Calculated properties

ReKF₈ (P4/nmm) by DFT-r2SCAN → highest phonon frequency ω_max 688 cm-1, first moment of the normalized phonon density of states 319 cm-1, Debye temperature θ_D from the average phonon frequency 612 K, largest phonon band gap 106 cm-1, zero-point energy correction 59.3 meV/atom, constant-volume specific heat (Cv, 298 K) 0.520 kJ/(kg K)
Al2Si2O5(OH)4 (P1) by r2SCAN+rVV10 → highest phonon frequency ω_max 3838 cm-1, ω_LO,max at Γ 3838 cm-1, first moment of the normalized phonon density of states 787 cm-1, Debye temperature θ_D from the average phonon frequency 1510 K, largest phonon band gap 2590 cm-1, zero-point energy correction 146.4 meV/atom [experimental value: Debye temperature 500 K (powder, calorimetric, adiabatic calorimetry)]
BiCs₄SbCl₁₂ (I4₁/amd) by r2SCAN+rVV10 → highest phonon frequency ω_max 341 cm-1, ω_LO,max at Γ 340 cm-1, first moment of the normalized phonon density of states 129 cm-1, Debye temperature θ_D from the average phonon frequency 247 K, largest phonon band gap 30 cm-1, zero-point energy correction 24.0 meV/atom
MgCuYSe₃ (P2₁/m) by DFT-r2SCAN → highest phonon frequency ω_max 281 cm-1, ω_LO,max at Γ 278 cm-1, first moment of the normalized phonon density of states 146 cm-1, Debye temperature θ_D from the average phonon frequency 280 K, largest phonon band gap 0 cm-1, zero-point energy correction 27.2 meV/atom
PdNa₂C₂ (P3̄m1) by DFT-r2SCAN → highest phonon frequency ω_max 1885 cm-1, first moment of the normalized phonon density of states 336 cm-1, Debye temperature θ_D from the average phonon frequency 644 K, largest phonon band gap 1272 cm-1, zero-point energy correction 62.4 meV/atom, constant-volume specific heat (Cv, 298 K) 0.583 kJ/(kg K)
InAsTe₃ (P2₁/m) by r2SCAN+rVV10 (remark: may be too low, without LO-TO splitting) → highest phonon frequency ω_max 197 cm-1
Nb₂O₅ (P2₁/m) by r2SCAN+rVV10 → highest phonon frequency ω_max 1025 cm-1, ω_LO,max at Γ 1025 cm-1, first moment of the normalized phonon density of states 389 cm-1, Debye temperature θ_D from the average phonon frequency 746 K, largest phonon band gap 0 cm-1, zero-point energy correction 72.3 meV/atom
CoErC₂ (Amm2) by DFT-r2SCAN → highest phonon frequency ω_max 1332 cm-1, first moment of the normalized phonon density of states 406 cm-1, Debye temperature θ_D from the average phonon frequency 778 K, largest phonon band gap 650 cm-1, zero-point energy correction 75.4 meV/atom, constant-volume specific heat (Cv, 298 K) 0.292 kJ/(kg K)